First-principles data

EAM (force field) run on B19′ TiPd(0 1 0), film thickness 11.3 Å (remark: doubtful) finished: specific surface energy = 1.4 J/m2
r²SCAN+SOC run on intermetallic BaRhPtIn2(1 0 0) [#129], film thickness 7.0 Å (remark: doubtful: it includes the strain energy of another functional's geometry) finished: specific surface energy = 0.9 J/m2
HISS+SOC run on gold gallium antimonide Au2Ga2Sb [#194], (0001) face, film thickness 19.2 Å (remark: doubtful) finished: near-Fermi-level density of states (DOS, window half-width ≈ 0.2 eV) = 0.226 states/eV per atom
HSE06 run on potassium thallium sulfide KTlS [#11], (1 0 0) face, film thickness 22.2 Å finished: electron affinity χ = 1.6 eV
LDA run on cadmium mercury zinc telluride CdHgZnTe3 [#156], neutral tellurium vacancy (site 6 of 6), pure-element reservoirs, 36-atom supercell (remark: doubtful: it includes the strain energy of another functional's geometry) finished: E_f = 2.8 eV
GAM run on TiMo2Si2C5 [R3m], neutral Ti vacancy, 40-atom cell finished: near-Fermi-level density of states (DOS, window half-width ≈ 0.4 eV) = 0.380 states/eV per atom
HSE06 run on AgInSO [#10] (remark: doubtful: the cell and its end members may not have kept one structure) finished: energy relative to the composition-weighted average of AgInO2 and AgInS2 in their R-3m forms = 121.8 meV atom⁻¹
PBEsol run on Hf4VC5 [I4/mmm], (110) surface, 9.1 Å film finished: near-Fermi-level density of states (DOS, window half-width ≈ 0.2 eV) = 0.246 states/eV per atom
PBEsol+DMFT run on intermetallic MnCu3Al4 [#123] finished: largest persistent d-electron local moment in the paramagnet = 2.526 Bohr magnetons, largest instantaneous d-shell magnetic moment = 2.918 Bohr magnetons
MACE-MPA-0 (machine-learned potential) run on intermetallic Hf2CrRh [#123] finished: Voigt–Reuss–Hill shear modulus = 65.76 GPa, isotropic Young's modulus in the Voigt–Reuss–Hill (VRH) scheme = 171.9 GPa, elastic tensor component C11 = 256.7 GPa, elastic tensor component C12 = 103.3 GPa, elastic tensor component C13 = 95.81 GPa, elastic tensor component C33 = 237.4 GPa
WC run on intermetallic Ru2RhAl3(1 1 0) [#123], film thickness 4.2 Å finished: E_vac − EF = 4.7 eV
r²SCAN+rVV10 run on rhombohedral La2CoMnO6 finished: near-Fermi-level density of states (DOS, window half-width ≈ 0.4 eV) = 0.277 states/eV per atom, spin polarization near the Fermi level = -99.25 %, maximum local spin moment = 2.752 Bohr magnetons
PBEsol run on magnesium cadmium zinc telluride MgCdZn3Te5 [#44], (1 0 0) face, film thickness 6.6 Å finished: electron affinity χ = 3.8 eV
DD-r²SCANH run on zircon-type ScVO4 [I41/amd], Se substituting for V, 1 in 6 (remark: doubtful: the run may have ended in a false, metastable or unconverged electronic or spin state) finished: calculated largest energy gap near the Fermi level = 2.873 eV, calculated E_gap (HOMO-LUMO) = 0.000 eV [measured: undoped ScVO4 (I41/amd): optical gap 3.49 eV (77 K, lowest band of the luminescence excitation spectrum)]
r2SCAN run on indium gallium aluminum arsenide In2GaAl2As5 [#44], neutral antisite aluminum on the indium sublattice (site 1 of 2), 30-atom host supercell finished: mean outward relaxation of the nearest neighbours around the defect = -0.142 angstrom, maximum atomic displacement in the host lattice = 0.143 angstrom
r2SCAN run on titanium tantalum aluminum nitride TiTaAlN [#187] finished: length of lattice vector a = 2.987 angstrom, lattice parameter c = 13.91 angstrom, crystal density = 8.342 g/cm3, average nearest-neighbour interatomic distance = 2.287 angstrom, shortest interatomic distance d_min = 2.073 angstrom
HSE06 run on Zn2Si3O8 [#12] finished: calculated largest energy gap near the Fermi level = 5.347 eV, calculated E_gap (HOMO-LUMO) = 5.347 eV
HSE06 run on vanadium tin oxide VSnO2 [#166], (11-20) face, film thickness 9.1 Å finished: E_vac − EF = 3.8 eV
HISS run on VN [I41md], (110) surface, 7.5 Å film finished: calculated bandgap energy = 1.1 eV [measured: bulk VN (NaCl type, Fm-3m): band gap 0 eV (a metal, no gap)]
r2SCAN run on intermetallic ScPt9Sn2 [#123], bismuth dopant on a tin site, site fraction 1/4 finished: substitution energy = 1.6 eV
HSE06 run on intermetallic NbV5W4(1 1 0) [#123], film thickness 6.5 Å (remark: doubtful: it includes the strain energy of another functional's geometry) finished: specific surface energy = 3.2 J/m2
LDA run on intermetallic TiNb(1 1 0) [#129], film thickness 9.2 Å finished: E_vac − EF = 4.7 eV
r²SCAN-L run on La2Rh2Au [P2/m] finished: atomic volume = 24 A^3/atom
PBEsol run on Cr4ZnC2P [#187] finished: near-Fermi-level density of states (DOS, window half-width ≈ 0.2 eV) = 0.766 states/eV per atom, Voigt–Reuss–Hill shear modulus = 120.6 GPa, isotropic Young's modulus in the Voigt–Reuss–Hill (VRH) scheme = 304.1 GPa, elastic tensor component C11 = 363.3 GPa, elastic tensor component C12 = 100.2 GPa, elastic tensor component C13 = 158.7 GPa